First-principles data

compound & space group & case & method & remark & result & measured \\
\hline
trigonal MgCdSSe & P3m1 & - & DFT-PBEsol & without LO-TO splitting & highest phonon wavenumber at q = 0 (without LO–TO splitting) 331 1/cm & - \\
orthorhombic B₃P₂Sb & Imm2 & +3.6% [100] uniaxial strain, lateral dimensions fixed & PET-OMat-S (machine-learned potential) & - & E_strained − E_unstrained 14.84 meV per atom; uniaxial stress (+ tensile, − compressive) 9.348 GPa & - \\
rhombohedral CsBe₂BO₃F₂ & R32 & - & DFT-PBEsol & - & formation enthalpy -2.89 eV/atom & - \\
Co5Al3 & Im-3m & - & MACE-MPA-0 (machine-learned potential) & - & formation enthalpy -0.39 eV/atom & - \\
orthorhombic La₄RuZn & Cmmm & - & PET-OMat-S (machine-learned potential) & - & formation enthalpy -0.09 eV/atom & - \\
InAlB2Sb2P2 & Pmm2 & - & DFT-PBEsol & - & K_0 80 GPa & - \\
cubic titanium monoaluminide (TiAl) & Fd-3m & - & DFT-HSE06 & - & calculated band gap 0.00 eV & TiAl (P4/mmm): band gap = 0 eV (metallic, no gap) \\
triclinic Cu₂InAlSSe₃ & P1 & - & DFT-r2SCAN & - & lattice parameter along the a axis 5.621 Å; b lattice parameter 5.625 Å; c 6.856 Å; calculated density 5.036 g/cm³; ⟨d_NN⟩ 2.356 Å & - \\